NbTiCN (P3m1) by PBE -> calculated band-gap energy 0.00 eV
InAlP2 (R3m) by HSE06 -> calculated band-gap energy 1.94 eV; vs experiment: Al0.5In0.5P (alloy, F-43m): smallest direct gap = 2.61 eV (film, 6e+17 carriers per cm³, p-type cladding layer in laser structure, photoreflectance)
TaHfSi₄ (C2/m) by revPBE -> calculated band-gap energy 0.00 eV
diamond-cubic Ge (Fd3̄m), (1 1 1)-oriented surface, 13.3 Å thick hydrogen-passivated film by r2SCAN -> calculated band-gap energy 0.51 eV
BiSnSbTe₄ (C2/m), freestanding sheet, 2 layers thick by HSE06@PBE -> calculated band-gap energy 0.72 eV
CsCl-type CsI (Pm3̄m), (1 1 0)-oriented surface, 6.6 Å thick film by HSE06@PBE -> calculated band-gap energy 4.29 eV; vs experiment: bulk CsI (Pm-3m): band gap = 6.2 eV
kotulskite (PdTe) (P6₃/mmc), (112̄0)-oriented surface, 8.4 Å thick film by PBE -> calculated band-gap energy 0.00 eV; vs experiment: bulk PdTe (P63/mmc): band gap = 0 eV (a metal, no gap)
Sr₃P₄ (Fdd2), (0 1 0)-oriented surface, 12.9 Å thick film by HSE06 -> calculated band-gap energy 1.58 eV
L10 FeNi (P4/mmm), (110) surface, 5.2 Å film by PBEsol -> calculated band-gap energy 0.00 eV
Si (Ia3̄), (0 0 1)-oriented surface, 13.3 Å thick hydrogen-passivated film by HSE06 -> calculated band-gap energy 0.53 eV; vs experiment: bulk Si (BC8, Ia-3): band gap = 0.03 eV (direct)
ferroelectric orthorhombic ZrO₂, (1 0 0)-oriented surface, 10.4 Å thick film by r2SCAN -> calculated band-gap energy 4.01 eV; vs experiment: bulk ZrO2 (phase not stated): band gap = 5.8 eV (indirect)
Ge2N2O (Cmc21) by revPBE+D3(BJ) -> calculated band-gap energy 2.97 eV
layered LiMoO2 (R-3m), (11-20) surface, 5.5 Å film by revPBE (remark: doubtful: the gap is so narrow that the bands may be crossed or inverted) -> calculated band-gap energy 0.14 eV
Sc2InGaO6 (R3) by PBE0 -> calculated band-gap energy 5.47 eV
Pb₈SeS₇, freestanding sheet by HSE06@PBE -> calculated band-gap energy 2.21 eV
Nb2Mo3W (P3m1) by SCAN -> calculated band-gap energy 0.00 eV